Computed values

At the PET-OMat-S (machine-learned potential) level, trigonal ordered Sn0.5Ge0.25Si0.25 [P3m1] shows a V/N of 29.0 Å3/atom.

At the PBEsol0 level, CsHgSb [P63/mmc] (remark: doubtful: the step to a band edge, which was taken from another method's bands, may not hold here) shows a theoretical lowest direct band-gap energy E_dir of 0.676 eV.

According to r²SCAN, orthorhombic ordered Ge0.5Si0.5O2 [Cmmm] ([010] axis strained uniaxially by +2%) has a theoretical bandgap energy of 3.63 eV.

According to MACE-MPA-0 (machine-learned potential), rock-salt chromium mononitride (remark: not the ground state) has a polycrystalline shear modulus in the Voigt-Reuss-Hill approximation of 37.54 GPa, a modulus of elasticity (Hill average) of 103.7 GPa, a stiffness matrix element C11 of 320.0 GPa, a stiffness matrix element C12 of 58.12 GPa, a stiffness matrix element C44 of 10.39 GPa and a Poisson's ratio (Hill) of 0.381. Measurements on it find a Young's modulus of 400 GPa (B1-NaCl). Measurements on CrN (Fm-3m) find a C11 of 540 GPa (film, X-ray diffraction strain analysis of a polycrystalline coating) and a Poisson's ratio of 0.22 (film).

At the PET-OMat-S (machine-learned potential) level, zinc-blende indium(III) antimonide ((001)-plane biaxial strain: +3%) (remark: without LO-TO splitting) shows a highest Γ-point phonon frequency of 157 cm-1. Experiment gives unstrained InSb (F-43m) a highest zone-centre phonon of 179.5 cm⁻¹ (300 K, THz-TDS and far-FTIR reflectivity).

At the PET-OMAD-S (machine-learned potential) level, cubic Ba2YBiO6 [Fm-3m] (at the lattice parameters of Ba2YNbO6) shows a bulk modulus B0 of 152 GPa.

According to GGA-PBEsol, rock-salt LaAs [Fm-3m] (-0.5% uniaxial strain along [111]) (remark: doubtful) has a near-Fermi-level density of states (DOS, window half-width ≈ 0.2 eV) of 0.117 states/eV per atom.

At the PBE+D3(BJ) level, MoSeTe [P63mc] shows a hole conductivity effective mass (directional harmonic mean) of 1.091 m0, a polycrystalline shear modulus in the Voigt-Reuss-Hill approximation of 41.40 GPa, a modulus of elasticity (Hill average) of 98.71 GPa, a stiffness matrix element C11 of 159.2 GPa and a stiffness matrix element C12 of 34.42 GPa.

At the GGA-PBE level, MgLu2O4 [I4/mmm] shows a V/N of 11.9 Å3/atom.

At the GGA-PBEsol level, ScAlO3 [Imma] shows a theoretical lowest direct band-gap energy E_dir of 3.496 eV.

At the PET-OMAD-S+D3(BJ) (machine-learned potential) level, orthorhombic AgTe [Pnma] (remark: doubtful: it relaxed to a cell whose proportions differ from the given one's by over 8%) shows a V/N of 23.0 Å3/atom. Experimentally, AgTe (Pnma) has a volume of 25.74 Å³/atom (diffraction).

At the GFN1-xTB (tight binding) level, monoclinic ordered Hf0.25Ti0.75O2 [C2/m] ([100], [010] shear strain component = +1.5%) shows a hole conductivity effective mass (directional harmonic mean) of 0.843 m0, a strain energy per atom of 0.636 meV per atom and a shear stress σs of 1.396 GPa.

According to PET-OMat-S (machine-learned potential), trigonal Ni2In3 [P-3m1] ((0001)-plane biaxial strain: +2%) has a strain energy per atom of 7.728 meV per atom and a mean in-plane stress σ∥ (positive = tensile) of 3.294 GPa.

According to WC, rhombohedral magnesium germanium nitride [R-3m] has a bulk modulus B0 of 183 GPa.

According to Stillinger-Weber (force field), orthorhombic CdHg2ZnTe4 [Pmm2] ([001] axis strained uniaxially by -2.4%) has a V/N of 32.1 Å3/atom.

At the SevenNet-l3i5 (machine-learned potential) level, InAu2N [P4/mmm] (remark: doubtful: it relaxed to a cell whose proportions differ from the given one's by over 8%) shows a ΔHf of 0.68 eV/atom.

At the MACE-MPA-0+D3(BJ) (machine-learned potential) level, orthorhombic KLaRu2O6 [Amm2] (biaxially strained by +4.5% in the (001) plane, cell otherwise fixed) shows a strain energy per atom of 54.21 meV per atom and a mean in-plane stress σ∥ (positive = tensile) of 14.26 GPa.

At the GGA-PBE level, orthorhombic Sm2Mn2CoSi5 [Ibam] shows a V/N of 15.7 Å3/atom.

According to SevenNet-l3i5 (machine-learned potential), In2GeSiO7 [Cm] (+1% biaxial strain in the (010) plane) has a V/N of 13.0 Å3/atom.

At the MACE-MPA-0+D3(BJ) (machine-learned potential) level, trigonal Mg2ZnS3 [P-3m1] shows a ΔHf of -1.27 eV/atom.

According to GGA-PBE, hexagonal NaSrP [P-62m] ((0001)-plane biaxial strain: +1%) has a V/N of 26.0 Å3/atom.

At the PET-MAD-S 1.6 (machine-learned potential) level, monoclinic ZrNbRu2Si2 [Pm] shows a V/N of 15.2 Å3/atom.

At the HSE06@PBE level, orthorhombic ordered Sn0.5Si0.5O2 [Cmmm] (at the lattice parameters of SnGeO4) shows a theoretical lowest direct band-gap energy E_dir of 2.532 eV.

According to mBJ, Cd3Be2S5 [R3m] has a theoretical lowest direct band-gap energy E_dir of 2.831 eV.